Computed values

compound	space group	case	expt.	functional	remark	result
K2AuF4	C2/m	started as P2/c	-	DFT-PBEsol	-	formation energy from the elements -1.88 eV/atom
monoclinic SiGe5N8	#6	+3% isotropic strain within the (001) plane	-	DFT-r2SCAN	-	maximum distance from Si to its first-shell neighbors 1.820 Å; lattice strain Δd/d0 of the (001) planes -2.367 %
orthorhombic Ta2NbSi6	#21	-	-	TPSS	-	average DOS within approximately ±0.2 eV of the Fermi level 0.358 states/eV per atom
BaSrZr2O6	Amm2	-	-	DFT-PBEsol	without LO-TO splitting	highest Γ-point phonon frequency 755 cm^-1
trigonal ZrTaNb4N6	#156	-1.5% isotropic strain within the (0001) plane	-	DFT-PBE	-	average DOS within approximately ±0.4 eV of the Fermi level 0.234 states/eV per atom
hexagonal GeC11	#187	-	-	r²SCAN+rVV10	-	calculated band gap 0.00 eV
hexagonal Eu2SrTi3O9	#194	-	-	PBE+U	-	formation energy from the elements -3.50 eV/atom
tetragonal RuIr	#123	+0.75% isotropic strain within the (001) plane	-	MACE-MPA-0 (machine-learned potential)	-	volume per atom 14.3 Å³/atom
orthorhombic Li5PS4Cl2	#38	-	-	LAK	-	volume per atom 18.6 Å³/atom
thortveitite-type In2Ge2O7	-	uniaxial strain ε = +1% along [001]	-	PET-OMat-S (machine-learned potential)	-	ΔE vs. the undeformed cell 0.528 meV atom⁻¹; σ (uniaxial, tension positive) 1.283 GPa
monoclinic GaAl5P3Sb3	#8	uniaxial strain ε = -1% along [010]	-	PET-OMat-S (machine-learned potential)	-	volume per atom 25.2 Å³/atom
rhombohedral GaP	#166	-	GaP (F-43m): shear modulus = 55.3 GPa (isotropic average of measured elastic constants), Young's modulus = 142 GPa, Poisson's ratio = 0.305 (298 K), nanoindentation hardness = 11 GPa (Berkovich tip), longitudinal speed of sound = 6.32 km/s (298 K)	GFN1-xTB (tight binding)	-	G_VRH 33.34 GPa; Hill-averaged Young's modulus 84.22 GPa; relative energy vs. the sphalerite-type polymorph 150.9 meV atom⁻¹; νH 0.263; estimated Vickers hardness (empirical correlation) 5.034 GPa; speed of sound (longitudinal, polycrystalline) 5.405 km/s
InGa2AlO6	R3	+1.5% uniaxial strain along [0001], other dimensions held	-	SevenNet-0 (machine-learned potential)	-	ΔE vs. the undeformed cell 1.988 meV atom⁻¹; σ (uniaxial, tension positive) 4.048 GPa
monoclinic VBrCl	#8	uniaxial strain ε = +1% along [100]	-	MACE-MPA-0+D3(BJ) (machine-learned potential)	-	volume per atom 23.2 Å³/atom
MnFeCo2Pt2Ni2	P4/mmm	-1.2% biaxial strain in the (001) plane	-	DFT-PBE	-	magnetization M 1.37 μB per atom
orthorhombic GeO2	#46	-	GeO2 (P42/mnm): volume = 9.26 Å³/atom (diffraction)	PET-OMAD-S (machine-learned potential)	-	volume per atom 19.2 Å³/atom